Simulation summary

Within DD-r²SCANH, N substituting for S in RbTlS (space group P3m1) (1 in 9) is found to have a calculated largest gap near EF of 2.114 eV, a calculated HOMO-LUMO energy gap ΔEHL of 2.114 eV, a total spin moment per cell of 1 μB and a highest spin magnetic moment among all atomic sites of 0.593 μB.
Experiment gives O2Si (hexagonal, P3121) a band gap of 8.9 eV (direct). O2Si (space group Ibam, orthorhombic) was studied in evGW0@r²SCAN, where its calculated largest gap near EF equals 9.138 eV and its calculated HOMO-LUMO energy gap ΔEHL equals 9.138 eV.
Within HSE06, Mg_Zn (next to 1 S and 3 Se) in Cd2SSe4Zn3 (space group C2, monoclinic) (1 out of 9) is found to have a calculated largest gap near EF of 2.118 eV and a calculated HOMO-LUMO energy gap ΔEHL of 2.118 eV.
Within TPSS, ScInN2 (space group P1) is found to have a calculated largest gap near EF of 1.683 eV and a calculated HOMO-LUMO energy gap ΔEHL of 1.683 eV.
Within DSH, Ba2F4O3W (space group Cc, monoclinic) is found to have a calculated largest gap near EF of 7.425 eV and a calculated HOMO-LUMO energy gap ΔEHL of 7.425 eV.
Within LDA, Al2GeO9Ti2 (space group C2/m, monoclinic) is found to have a calculated largest gap near EF of 2.204 eV and a calculated HOMO-LUMO energy gap ΔEHL of 2.204 eV.
Measurements on undoped LiO (P63/mmc) find an optical gap of 3.0 eV (powder, 295 K, UV/Vis diffuse reflectance). K_Li (site 2 of 2) in hexagonal LiO (1 out of 16) was studied in DSH, where its calculated largest gap near EF equals 6.873 eV and its calculated HOMO-LUMO energy gap ΔEHL equals 6.873 eV.
CuO2Rb (space group C2/c, monoclinic) was studied in LDA, where its calculated largest gap near EF equals 0.822 eV and its calculated HOMO-LUMO energy gap ΔEHL equals 0.822 eV.